AlGa3In2Sb6 (P3m1), Cd_{In} center (site 2 of 2), 1 in 6 by optB88-vdW → theoretical gap between filled and empty levels 0.000 eV
Ge3Si3P4As2, Sn_{As} center (next to 2 Ge and 1 Si) in a sheet, 1 in 6 by PBE (remark: doubtful: it includes the strain energy of another functional's geometry) → substitution energy 1.14 eV
α-quartz-type beryllium difluoride, (0001) surface, 8.8 Å film by PBE → electron affinity 2.79 eV
AlBaGe (P-6m2), Sn_{Al} center, under +2.25% of biaxial strain in the (0001) plane (on the ordered crystal's own axes), 1 in 8 by WC (remark: doubtful: it includes the strain energy of another functional's geometry) → substitution energy -0.20 eV
NbSiAs (P4/nmm), (100) surface, 10.4 Å film by PBEsol → work function 4.51 eV
PbO-type ferrous telluride, ultrathin sheet, 2 layers by r2SCAN+rVV10 → density of states within about 0.2 eV of the Fermi level 0.522 states/eV per atom, spin polarisation near the Fermi level 34.85 %, largest spin moment on one atom 2.590 μB
LiNbO3-type MgTiO3 (R3c) by PBE → volume 10.6 Å³/atom [experiment: MgTiO3 (R-3): volume 10.25 Å³/atom (diffraction)]
orthorhombic magnesium silicon nitride (Pna21) by HSEsol → theoretical widest gap near the Fermi level 5.464 eV, theoretical gap between filled and empty levels 5.464 eV [experiment: band gap 5.6 eV (wurtzite-type superstructure, orthorhombic, powder, X-ray absorption and emission spectroscopy)]
graphite (carbon) (P63/mmc), v_{C}[0] center (site 1 of 2), 36-atom cell by PBE0 (remark: doubtful: the moment doesn't fit the electron count, so bands are partly filled on this k-mesh) → theoretical gap between filled and empty levels 0.000 eV, net spin moment of the cell 0.500 μB, largest spin moment on one atom 0.188 μB
Sb2Se3 (Pnma), sheet, 1 layer by PET-OMAD-S+D3(BJ) (machine-learned potential) → cleavage energy 0.90 J/m2
AlGa3N2As2 (Cmm2) by RPBE (remark: doubtful) → density of states within about 0.4 eV of the Fermi level 0.103 states/eV per atom
ZrHfC2 (R-3m), (11-20) surface, 9.8 Å film by PBE (remark: doubtful: it includes the strain energy of another functional's geometry) → surface energy 3.47 J/m2
TaWS2Se2 (P3m1) by LAK (remark: doubtful: the average over energy may be far from the value at the Fermi level itself, and can even change the other way) → density of states within about 0.4 eV of the Fermi level 0.331 states/eV per atom
Ga2In2Se3Te (P3m1), Cl_{Se} center (site 3 of 3), 1 in 12 by PET-OMAD-S+D3(BJ) (machine-learned potential) → substitution energy -0.06 eV
Lu4S5O (C2), As_{S} center (site 3 of 3), 5% As by PBE0 (remark: doubtful) → theoretical widest gap near the Fermi level 2.212 eV
α-cristobalite gallium(III) phosphate, (110) surface, 5.0 Å film by PBE → theoretical band gap 4.59 eV [experiment: bulk GaPO4 (P3121): band gap 7.1 eV]
In4Au (C2/m), (100) surface, 9.1 Å film by rSCAN → theoretical band gap 0.00 eV
GaYO3 (R3c) by SevenNet-l3i5 (machine-learned potential) → bulk modulus 130 GPa
NiFeB2 (Amm2) by PBE → density of states within about 0.4 eV of the Fermi level 0.415 states/eV per atom, spin polarisation near the Fermi level -1.22 %, largest spin moment on one atom 1.158 μB
C14 Co2Ta (P63/mmc) by PBEsol → lattice constant a 4.694 Å, lattice constant c 7.659 Å [experiment: a = 4.797, c = 7.827 Å (α, MgZn2 type, X-ray diffraction)]
RbNaF2 (P4/mmm), (110) surface, 13.2 Å film by HSE06@PBE → theoretical band gap 6.45 eV
rock-salt PbSe (Fm-3m), (110) surface, 4.4 Å film by HSE06 → theoretical smallest direct gap 2.369 eV [experiment: bulk PbSe (rocksalt, Fm-3m): smallest direct gap 0.29 eV (300 K)]
Ge3Si3N8 (P-6), O_{N} center (next to 3 Ge), 1 in 16 by PBEsol (remark: doubtful) → substitution energy -0.11 eV
tungsten mononitride (P63/mmc) by PET-OMat-S (machine-learned potential) → volume 10.2 Å³/atom [experiment: WN (P-6m2): volume 10.23 Å³/atom (diffraction)]